{"compound": "MoFePt4", "space_group": "No. 12", "method": "r2SCAN meta-GGA", "bandgap calculated with spin–orbit coupling (SOC) [eV]": 0.00}
{"compound": "HfTe5", "space_group": "No. 63", "method": "HSE06 hybrid DFT", "bandgap calculated with spin–orbit coupling (SOC) [eV]": 0.00, "experiment": "band gap = 0.02 eV (single crystal, Arrhenius fit of resistance)"}
{"compound": "YbHfIr2", "space_group": "No. 123", "method": "r2SCAN meta-GGA", "bandgap calculated with spin–orbit coupling (SOC) [eV]": 0.00}
{"compound": "Rh2SbTe", "space_group": "No. 187", "method": "r2SCAN meta-GGA", "bandgap calculated with spin–orbit coupling (SOC) [eV]": 0.00}
{"compound": "Mg2Pt2Sn", "space_group": "No. 71", "method": "r2SCAN meta-GGA", "bandgap calculated with spin–orbit coupling (SOC) [eV]": 0.00}
{"compound": "YHfAu6", "space_group": "No. 25", "method": "r2SCAN meta-GGA", "bandgap calculated with spin–orbit coupling (SOC) [eV]": 0.00}
{"compound": "ScNiIrSn", "space_group": "No. 216", "method": "r2SCAN meta-GGA", "bandgap calculated with spin–orbit coupling (SOC) [eV]": 0.00}
{"compound": "Ba2CaYTe4", "space_group": "No. 10", "method": "r²SCAN+rVV10", "bandgap calculated with spin–orbit coupling (SOC) [eV]": 0.00}
{"compound": "MoNi2Pt5", "space_group": "No. 55", "method": "r2SCAN meta-GGA", "bandgap calculated with spin–orbit coupling (SOC) [eV]": 0.00}
{"compound": "Ta14Al", "space_group": "No. 136", "method": "r2SCAN meta-GGA", "bandgap calculated with spin–orbit coupling (SOC) [eV]": 0.00}
{"compound": "La6PtAg5", "space_group": "No. 65", "method": "r2SCAN meta-GGA", "bandgap calculated with spin–orbit coupling (SOC) [eV]": 0.00}
{"compound": "Ba8BiP4", "space_group": "No. 12", "method": "r²SCAN+rVV10", "bandgap calculated with spin–orbit coupling (SOC) [eV]": 0.00}
{"compound": "La3Sn4", "space_group": "Cmcm", "method": "r2SCAN meta-GGA", "bandgap calculated with spin–orbit coupling (SOC) [eV]": 0.00}
{"compound": "Pt2SnBi2", "space_group": "No. 11", "method": "HSE06 hybrid DFT", "bandgap calculated with spin–orbit coupling (SOC) [eV]": 0.00}
{"compound": "Y6CrTe2", "space_group": "P-62m", "method": "r²SCAN+rVV10", "bandgap calculated with spin–orbit coupling (SOC) [eV]": 0.00}
{"compound": "ordered SrIr2In0.5Ga1.5", "space_group": "No. 115", "method": "r2SCAN meta-GGA", "bandgap calculated with spin–orbit coupling (SOC) [eV]": 0.00}
{"compound": "PtSe4", "space_group": "P21/c", "method": "HSE06 hybrid DFT", "bandgap calculated with spin–orbit coupling (SOC) [eV]": 0.00}
{"compound": "Ba8Zr3Sb4O24", "space_group": "No. 139", "method": "HSE06 hybrid DFT", "bandgap calculated with spin–orbit coupling (SOC) [eV]": 5.11}
{"compound": "Hf4Fe3Ru", "space_group": "No. 123", "method": "r2SCAN meta-GGA", "bandgap calculated with spin–orbit coupling (SOC) [eV]": 0.00}
{"compound": "Mn2Pt9In", "space_group": "No. 123", "method": "r2SCAN meta-GGA", "bandgap calculated with spin–orbit coupling (SOC) [eV]": 0.00}
{"compound": "Sc2Ir5B4", "space_group": "No. 69", "method": "r2SCAN meta-GGA", "bandgap calculated with spin–orbit coupling (SOC) [eV]": 0.00}
{"compound": "CaZrIr4", "space_group": "No. 216", "method": "r2SCAN meta-GGA", "bandgap calculated with spin–orbit coupling (SOC) [eV]": 0.00}
{"compound": "YHf2Co3", "space_group": "No. 123", "method": "r2SCAN meta-GGA", "bandgap calculated with spin–orbit coupling (SOC) [eV]": 0.00}
{"compound": "La5Bi2Sb2", "space_group": "No. 64", "method": "r²SCAN+rVV10", "bandgap calculated with spin–orbit coupling (SOC) [eV]": 0.00}
{"compound": "BiTaTe2", "space_group": "No. 1", "method": "HSE06 hybrid DFT", "bandgap calculated with spin–orbit coupling (SOC) [eV]": 0.00}
{"compound": "La3Au7Ge4", "space_group": "No. 12", "method": "r2SCAN meta-GGA", "bandgap calculated with spin–orbit coupling (SOC) [eV]": 0.00}
{"compound": "Cs2TlCu2Cl6", "space_group": "No. 12", "method": "r²SCAN+U+rVV10", "bandgap calculated with spin–orbit coupling (SOC) [eV]": 0.00}
{"compound": "Rb4La3SbS8", "space_group": "No. 166", "method": "HSE06 hybrid DFT", "bandgap calculated with spin–orbit coupling (SOC) [eV]": 2.83}
{"compound": "KCaReH9", "space_group": "Pnma", "method": "HSE06 hybrid DFT", "bandgap calculated with spin–orbit coupling (SOC) [eV]": 0.00}
{"compound": "Cs4PrAc3O8", "space_group": "No. 166", "method": "r2SCAN meta-GGA", "remark": "4f levels left out", "bandgap calculated with spin–orbit coupling (SOC) [eV]": 2.50}
{"compound": "Ba2AuInTe5", "space_group": "Cmc21", "method": "HSE06 hybrid DFT", "bandgap calculated with spin–orbit coupling (SOC) [eV]": 0.00}
{"compound": "Na2Mn2USe6", "space_group": "C2/m", "method": "r²SCAN+rVV10", "bandgap calculated with spin–orbit coupling (SOC) [eV]": 0.00}